Crystal; Space group; Case; Functional; Remark; Result; experimental value
Ni3Sn; Fm-3m; -; PET-OMat-S (machine-learned potential); -; wavenumber of the lowest-lying optical phonon at the Brillouin zone centre (negative if imaginary) 160.6 cm^-1; -
ZrO2; Pca21; +1% biaxial strain in the (001) plane; rigid-ion Morse (force field); without LO-TO splitting; highest optical phonon frequency at Γ 880 cm^-1; unstrained ZrO2 (monoclinic, P21/c): highest zone-centre phonon = 757 cm⁻¹ (highest Raman-active mode, Raman spectroscopy)
HfZr2TiO8; I-4; +1.5% biaxial strain in the (110) plane; SevenNet-l3i5 (machine-learned potential); -; "total energy per atom referenced to zero strain -1.562 meV/atom; direction-averaged in-plane stress σ_ip (positive for tension) -0.432 GPa"; -
TiMn2; P63/mmc; -; DFT-PBEsol; -; calculated band gap 0.00 eV; -
SnSi2C3; P3m1; -; DFT-PBE; without LO-TO splitting; highest optical phonon frequency at Γ 850 cm^-1; -
Ga4TeSeS2; P3m1; -; PET-OMAD-S+D3(BJ) (machine-learned potential); -; "G_H 25.66 GPa; E_Hill 62.94 GPa; c11 93.97 GPa; c12 27.17 GPa; c13 14.33 GPa; c33 58.63 GPa"; -
CuInAg; I4mm; -; rev-vdW-DF2; -; "ρ 9.254 g/cm^3; average nearest-neighbor distance 2.762 angstrom; lattice parameter along the a axis 3.367 angstrom; cell length c 9.063 angstrom; ⟨d⟩ from the Ag site to its 13 NNs 2.980 angstrom"; -
NaAgCl2; #123; biaxially strained by +1.6% in the (110) plane; DFT-PBEsol; -; "lattice parameter along the a axis 3.899 angstrom; cell length c 5.575 angstrom; ρ 3.954 g/cm^3; average nearest-neighbor distance 2.718 angstrom; minimum first-shell distance around Na 2.718 angstrom; longest Na–neighbour distance in the first coordination sphere 2.796 angstrom"; -
TaVSe5; #6; biaxially strained by +2% in the (001) plane; GLLB-SC; -; hole effective mass (harmonic mean over directions) 1.363 m_0; -
In3PAs2; #156; -; DFT (LDA); doubtful; "G_H 27.88 GPa; E_Hill 72.89 GPa; c11 105.2 GPa; c12 46.62 GPa; c13 36.62 GPa; c33 116.5 GPa"; -
GeS (germanium monosulfide); #72; -; PET-MAD-S 1.6 (machine-learned potential); doubtful: it includes the strain energy of another functional's geometry; ΔE relative to the B1 phase -20.55 meV/atom; -
Ti2IrPtSi4; Pm; -; PET-OMat-S (machine-learned potential); -; bulk elastic modulus 160 GPa; -
SiSb; #191; -; WC; -; "density of states within about 0.2 eV of the Fermi energy 0.506 states/eV per atom; Fermi-surface average of v_F 12.99 10⁵ m/s"; -
HfSiCSn; #156; -; DFT-PBEsol; -; density of states within about 0.2 eV of the Fermi energy 0.379 states/eV per atom; -
MgAs2TiS6; #146; -; PET-OMat-S (machine-learned potential); -; c44 12.05 GPa; -
Ga3P2Sb; I-4m2; -4.5% biaxial strain in the (110) plane; DFT-PBEsol; -; calculated E_g (direct) 0.171 eV; Ga3P2Sb (alloy, F-43m): band gap = 1.65 eV (film)